First-principles data

ordered Zr0.5Ti0.5Si [Pmn21], biaxially strained by -0.8% in the (001) plane by DFT (PBE) → volume per atom 16.2 Å3/atom
ordered Zr0.5Ti0.5Ge [Amm2] by PET-MAD-S 1.6 (machine-learned potential) → volume per atom 17.5 Å3/atom
WReSe2Te2 [P-6m2] by rev-vdW-DF2 → volume per atom 23.2 Å3/atom
LiAg7 [Fm-3m] by DFT (LDA) → volume per atom 15.8 Å3/atom
tetragonal GeO2, biaxially strained by +1.5% in the (001) plane by PET-OMAD-S (machine-learned potential) → volume per atom 9.6 Å3/atom; vs experimental value: unstrained GeO2 (P42/mnm): volume 9.22 Å³/atom (diffraction)
AgInSe2 [R-3m], +0.8% uniaxial strain parallel to [1-100] by DFT (PBEsol) → volume per atom 21.7 Å3/atom; vs experimental value: unstrained AgInSe2 (I-42d): volume 27.00 Å³/atom (diffraction)
SrRu2ZrO6 [Fm-3m] by DFT (PBEsol) → volume per atom 11.6 Å3/atom
ordered Sn0.5Ge0.5O2 [Cmmm], +1% uniaxial strain parallel to [100] by DFT (PBE) → volume per atom 11.2 Å3/atom